First-principles data

compound  space group  system  functional  remark  result  measured
Ho$_2$C$_2$Te  C2/m  temperature: 300  r²SCAN  without scattering by electrons; metallic, and in good metals electrons carry most of the heat; the lattice part leaves out scattering by electrons, so may be too high  lattice contribution to the thermal conductivity at 300 K, maximized over direction (Boltzmann equation, r2SCAN functional) 7.58 W/(m K); lattice contribution to the thermal conductivity at 300 K (directional average, single isotope per element, r2SCAN + BTE) 6.86 W/(m K); κ$_L$ along a at 300 K (BTE, r2SCAN) 6.00 W/(m K); lattice thermal conductivity along the b axis at 300 K (BTE, r2SCAN) 7.58 W/(m K); κ$_{ph}$ ∥ c (300 K, BTE, r2SCAN) 6.48 W/(m K)  -
ScRhGa$_3$  Pnma  -  r²SCAN  -  atomic volume 17 Å³/atom  -
lanthanum zinc titanate  P2$_1$/c  -  HSE  -  net magnetization 0.0 μB/atom  -
ScMg$_8$  Cmcm  -  r²SCAN  -  calculated energy band gap 0.0 eV  -
LuZn$_3$N$_3$  P6$_3$/mmc  -  derived from AMSET without the carriers' screening of phonons (r²SCAN's bands fitted to HSE06's, with spin-orbit coupling), and from the phonons' Boltzmann equation (r²SCAN)  -  ZT_max (p-type, T = 600 K, κ$_{ph}$ scaled from 300 K) 0.1157  -
Cs$_2$HgSbBr$_6$  Fm$\bar{3}$m  -  r²SCAN+rVV10  -  net magnetization 0.0 μB/atom  -
Cu$_2$AlS$_3$  Cc  -  r²SCAN  -  thermal-conductivity-weighted median phonon mean free path at 300 K from r2SCAN BTE calculations 186.7 nm; four-phonon contribution to the total scattering rate of heat-carrying phonons at 300 K (BTE, r2SCAN) 13.3 %  -
Zr$_4$NiCu (103)  I422  spin-restricted  r²SCAN  -  specific surface energy 1.9 J m-2  -
Zr$_4$NbC$_5$  C2/m  spin-orbit: if heavy  r²SCAN  -  electrical resistivity due to phonon scattering at 300 K in the direction of highest conductivity (r²SCAN plus any spin-orbit coupling correction) 20.43 μΩ-cm; resistivity anisotropy ρ$_{max}$/ρ$_{min}$ (r2SCAN, with any spin-orbit correction) 1.20; phonon-limited resistivity at 77 K from the Ziman formula (r2SCAN, including any spin-orbit correction) 1.74 μΩ-cm; relative temperature coefficient of the electron-phonon resistivity, d(ln ρ)/dT, at 300 K 0.476 % per K; τ$_{Drude}$ (300 K, r2SCAN, SOC-corrected where applicable) 11.5 fs; plasma energy ħω_p calculated with r2SCAN, including any SOC shift 4.35 eV  -
SrZnPF  P4/nmm  -  r²SCAN  -  atomic volume 18 Å³/atom  volume = 18.31 Å³/atom (diffraction)
AgIn$_2$Se$_4$  I$\bar{4}$  -  r²SCAN+rVV10  -  shear elastic modulus 8 GPa; Young's modulus 22 GPa  -
cuspidine-type Gd$_4$Ga$_2$O$_9$  -  -  r²SCAN  -  shear elastic modulus 61 GPa; Young's modulus 155 GPa  -
HgZn$_3$Se$_4$  Pmn2$_1$  -  phonons at Γ and the response to a field (r²SCAN+rVV10)  -  static permittivity entered in the AMSET transport calculation 11.3; effective polar optical phonon energy 22 meV  -
TaNiP$_2$ (001)  Pnma  spin-restricted  r²SCAN  -  E$_{vac}$ − E$_F$ 5.3 eV  -
Be2PN3  Cmc21  -  r²SCAN+rVV10  -  E$_{form}$ -1.2 eV/atom  -
Zn$_2$GeS$_4$  I$\bar{4}$2m  -  r²SCAN+rVV10  -  atomic volume 21 Å³/atom  -
TmCoSi$_2$ (110)  Cmcm  spin-restricted  r²SCAN  -  specific surface energy 1.7 J m-2  -
Li$_{11}$Mn$_{13}$O$_{32}$  C2/m  -  r²SCAN+U  -  proportion of the positive part of the thermal expansion coefficient α at 300 K cancelled by phonons with Grüneisen parameter γ < 0, from r2SCAN with a Hubbard U correction 0.00 %; mean linear CTE at 300 K (r2SCAN+U, full QHA) 10.6 10⁻⁶/K; thermoelastic relaxation strength at 300 K (r2SCAN+U) 9.92 parts per thousand  -
Sr3Si4  C2/c  -  r²SCAN  -  E$_{form}$ -0.5 eV/atom  -
BaAl$_2$Ti$_2$O$_8$  P$\bar{3}$  -  HSE  -  E$_{form}$ -3.2 eV/atom  -
NbO(AsO$_4$)  Cc  -  r²SCAN  -  ε(0) 13  -
Zr$_2$Cd  I4/mmm  -  r²SCAN  -  ρ 7.34 g/cc; energy relative to competing phases -6 meV/atom; atomization energy per atom 4.28 eV/atom; electronic density of states at the Fermi level N(E$_F$) 0.87 per eV per atom  -
Zn$_8$Te$_7$S  F$\bar{4}$3m  -  HSE  -  calculated electronic band gap E$_g$ with SOC included 1.39 eV  -
Dy$_5$Ni$_2$In$_4$  Pbam  -  r²SCAN+rVV10  -  compression modulus 76 GPa  -
Cu$_2$ZrSe$_2$S  C2/m  -  r²SCAN  -  net magnetization 0.0 μB/atom  -
CaAgAs (11$\bar{2}$2)  P$\bar{6}$2m  -  r²SCAN  -  specific surface energy 0.9 J m-2  -
Ca$_2$Ir$_3$Al$_9$  Cmcm  -  r²SCAN  -  phonon-limited resistivity at 300 K along the most conductive direction (r2SCAN) 26.33 μΩ-cm  -
L21 Fe$_2$TiSi  -  -  r²SCAN  -  TD-DFT optical penetration depth δ$_p$ at λ = 30.4 nm 9.1 nm; TD-DFT optical penetration depth δ$_p$ at λ = 58.4 nm 8.9 nm; R(30.4 nm) from TDDFT 2.15 %; R(58.4 nm) from TDDFT 21.5 %  -
Th$_4$Ni$_2$C$_5$  Pmmm  -  r²SCAN  -  E$_{form}$ -0.4 eV/atom  -
Ag$_2$HgGeSe$_4$  I$\bar{4}$  -  HSE  -  calculated minimum vertical gap between the valence and conduction bands 0.79 eV  -
Mg$_4$TeSe$_3$  R3m  -  r²SCAN+rVV10  -  lattice contribution to the thermal conductivity at 300 K, maximized over direction (Boltzmann equation, r2SCAN functional) 13.27 W/(m K)  -
LiCrMo$_2$O$_8$  P$\bar{1}$  -  derived from Berry phases for the Born charges (r²SCAN+U)  -  maximum principal value of the molybdenum Born effective charge tensor 6.02 e  -